## Al2CuSeTe3 in #1
DFT (LDA) results
remark: doubtful: it includes the strain energy of another functional's geometry
heat of formation: -0.3 eV/atom

## Zn3MgSe2Te2 in #8
DFT-PBEsol results
remark: doubtful
static ε_r: 10

## CsTl2I3 in P-3m1
rSCAN results
hole effective mass (harmonic mean over directions): 1.221 mₑ

## ScVO4 (scandium vanadate) in #63
DFT-PBEsol results
bulk elastic modulus: 88 GPa
expt.: ScVO4 (zircon, I41/amd): bulk modulus 178 GPa (300 K, high-pressure powder XRD)

## B2 MnNi, +4.5% axial strain along [001] at fixed cross-section
MEAM (force field) results
strain energy: 5.514 meV per atom
σ (uniaxial, tension positive): 2.884 GPa

## NiAlMo2 in #65
PBEsol+SOC results
remark: doubtful
mean density of states in a window of roughly ±0.2 eV centred on E_F: 0.761 states/eV per atom

## NbNi3Al4 in Pm
DFT-r2SCAN results
atomic volume: 13 Å3/atom

## BeMg4SSe4 in R3m
PET-OMat-S (machine-learned potential) results
bulk elastic modulus: 50 GPa

## AlY2Si2 in #71
DFT-HSE06 results
lowest zone-center optical phonon frequency (negative if imaginary): 147.8 cm-1

## SnGeSe4 in C2/m, +0.75% biaxial strain in the (100) plane
DFT (LDA) results
calculated electronic band gap: 0.0 eV

## ZnRuLa in #187
DFT (LDA) results
remark: doubtful
average v_F: 3.234 10⁵ m/s

## NbSeS in #6
rVV10 results
calculated electronic band gap: 0.0 eV

## CdCu2GeSeS3 in #1
r²SCANh results
energy of mixing ΔE_mix (reference states: Cu2CdGeSe4 and Cu2CdGeS4, both in space group I-4): 3.772 meV per atom

## Hf2InN in R-3m
DFT-r2SCAN results
lowest zone-center optical phonon frequency (negative if imaginary): 83.16 cm-1
ρ_ab (phonon-limited, 300 K): 22.66 micro-ohm cm
phonon-limited resistivity along the c axis at room temperature: 27.33 micro-ohm cm
dimensionless electron–phonon coupling λ_el-ph: 0.418
mean free path of electrons at room temperature: 7.615 nm

## V2MoS6 in #148, uniaxial strain ∥ [11-20]: +0.8%
rVV10 results
mean lateral strain ε_lat: -0.231 %

## Ga6NP4As in #146
DFT-PBEsol results
electron effective mass: 0.07 mₑ

## ordered Mo0.25W0.75O2 in #221
HISS results
arithmetic mean of the Voigt and Reuss shear moduli: 205.7 GPa
Hill-averaged Young's modulus: 513.3 GPa
highest phonon frequency at q = 0 for the cell used in the calculation: 752.3 cm-1
largest atomic spin magnetic moment: 1.512 Bohr magnetons
Voigt-Reuss-Hill Poisson ratio ν_VRH: 0.247
longitudinal wave velocity of the polycrystalline aggregate: 7.487 km s⁻¹

## AlZr5C2 in #187
DFT-r2SCAN results
resistivity ρ at 300 K: 56 micro-ohm cm

## FeMnS2 in #115
rVV10 results
remark: doubtful
single-crystal elastic constant C12: 29.13 GPa
single-crystal elastic constant C13: 18.23 GPa
single-crystal elastic constant C33: 32.22 GPa
single-crystal elastic constant C44: 10.30 GPa
largest atomic spin magnetic moment: 2.880 Bohr magnetons
Voigt-Reuss-Hill Poisson ratio ν_VRH: 0.240

## InRbF2Cl2 in #123, same cell size and shape as CsInF2Cl2
DFT-PBEsol results
optical absorption threshold at 10 per micron: 4.677 eV
589 nm reflectivity: 6.912 %
refractive index at 589 nm: 1.713
imaginary refractive index (589 nm): 0.000
refractive index at 193 nm: 1.756
imaginary refractive index (193 nm): 0.256

## K3HfZr2Te6 in Cm
DFT-HSE06 results
heat of formation: -1.1 eV/atom

## ordered Cs1.5Rb0.5S in #115
DFT-PBEsol results
electron effective mass: 0.34 mₑ

## RbCdCl3 (rubidium cadmium chloride) in #194, ε_biax = -0.75% in the (10-10) plane
DFT-HSE06 results
unit-cell parameter c: 6.512 Å
crystal density: 3.376 g/cm³
⟨d_NN⟩: 2.832 Å
d_min(Cl–first shell): 2.633 Å
longest Cl–neighbour distance in the first coordination sphere: 2.638 Å
strain along the (10-10) plane normal: 0.465 %

## CuAgF6 in #149, +2.4% shear, axes [11-20] and [1-100]
r²SCAN+D4 results
total magnetic moment per atom: 0.0 μB/atom

## Ni4TaHfSi4 in #65, pressure: 5 GPa
DFT-HSE06 results
atomic volume: 13 Å3/atom

## Ga4CuNi2 in #139
SevenNet-l3i5 (machine-learned potential) results
atomic volume: 14 Å3/atom

## Sn8Cu2AuNi in #139
DFT-r2SCAN results
atomic volume: 22 Å3/atom

## Zn2BeS3 in #44, pressure: 9 GPa
DFT-PBEsol results
remark: without LO-TO splitting
highest optical phonon frequency at Γ: 621 cm-1

## HfCuZn4 in P6/mmm, on the lattice of HfPdZn4
MS2 results
mean density of states in a window of roughly ±0.2 eV centred on E_F: 0.400 states/eV per atom

## Ni2PdVGe2 in #99, pressure: 15 GPa
DFT-HSE06 results
remark: without LO-TO splitting
highest optical phonon frequency at Γ: 342 cm-1

## Al2Pd in #225, ε_biax = +1.2% in the (001) plane
DFT-PBEsol results
atomic volume: 17 Å3/atom

## Mg4S2SeTe in #6
DFT-PBEsol results
mean electronic dielectric constant ε_∞: 4.786
static refractive index n(0) averaged over directions: 2.188